{"formula": "Pb2CdSe3", "sg": "P-3m1", "xc": "mBEEF", "calculated minimum direct band gap [eV]": 0.942}
{"formula": "RbKCaH4 (1 0 0)", "sg": "I4mm", "case": "11.0 Å thick layer", "xc": "LDA", "calculated minimum direct band gap [eV]": 2.994}
{"formula": "MgLa2O4 (1 1 0)", "sg": "Cmce", "case": "10.0 Å thick layer", "xc": "LAK", "calculated minimum direct band gap [eV]": 3.520}
{"formula": "AcFBrI", "sg": "R3m", "case": "atomically thin sheet, 3-layer slab", "xc": "LDA (VWN)", "calculated minimum direct band gap [eV]": 3.270}
{"formula": "VMoNbS6", "sg": "Cm", "case": "atomically thin sheet, thickness 1 layer", "xc": "r²SCAN+D3(BJ)", "remark": "doubtful: the gap is so narrow that the bands may be crossed or inverted", "calculated minimum direct band gap [eV]": 0.196}
{"formula": "Hg3ZnSe2Te2 (11-20)", "sg": "R3m", "case": "6.6 Å thick layer", "xc": "HSE06", "calculated minimum direct band gap [eV]": 1.618}
{"formula": "HfSi2C3 (1 0 0)", "sg": "Imm2", "case": "4.8 Å thick layer", "xc": "HSE06", "calculated minimum direct band gap [eV]": 0.730}
{"formula": "Cs2ThI6 (10-10)", "sg": "P-3m1", "case": "14.5 Å thick layer", "xc": "SOGGA", "calculated minimum direct band gap [eV]": 3.224}
{"formula": "Cd2ZnSSe2 (11-20)", "sg": "P3m1", "case": "8.3 Å thick layer", "xc": "HSE06", "calculated minimum direct band gap [eV]": 2.549}
{"formula": "NaAsS2", "sg": "C2/c", "xc": "HSE12", "calculated minimum direct band gap [eV]": 2.507, "measured": "NaAsS2 (P21/c): band gap = 2.23 eV"}
{"formula": "YHBrI", "sg": "R3m", "case": "sheet, 2 layers", "xc": "HSEsol", "calculated minimum direct band gap [eV]": 4.189}
{"formula": "In2SeS", "sg": "Pmn21", "case": "(110) surface, 7.6 Å film", "xc": "r²SCAN+D4", "calculated minimum direct band gap [eV]": 1.198}